Computed values

* perovskite CoSrO3, -3% biaxial strain in the (001) plane: LDA+U magnetic moment 0.52 Bohr magnetons per atom [measured: unstrained CoSrO3 (cubic perovskite, Pm-3m): saturation moment per atom 0.5 μB]